CuO4S [#82] was studied in HSE06 (remark: doubtful: the cells may be in different spin or electronic states, so their differences needn't come from the stated change), where its computed band gap E_g equals 3.7 eV.

MgCuInTe2S [Cm] was studied in HSE06, where its computed band gap E_g equals 0.7 eV.

CrHfWN3 [P3m1] was studied in HSE06, where its computed band gap E_g equals 0.0 eV.

C4Hf2TaW [#65] was studied in HSE06, where its computed band gap E_g equals 0.0 eV.

In experiments on LiNbO3 (R3c), the band gap is 4.0 eV (approximate value). Within TPSSh, LiNbO3 [#99] is found to have a computed band gap E_g of 3.0 eV.

In experiments on MgGeO3 (Pbca), the optical gap is 5.68 eV (polycrystal, 295 K, diffuse reflectance). post-perovskite MgGeO3 [Cmcm] was studied in WC, where its computed band gap E_g equals 2.3 eV.

Within PBEsol, OSe3Te [#1] ((010)-plane biaxial strain: -1%) is found to have a computed band gap E_g of 1.0 eV.

PdY [#63] was studied in rMS-RPBEl, where its computed band gap E_g equals 0.0 eV.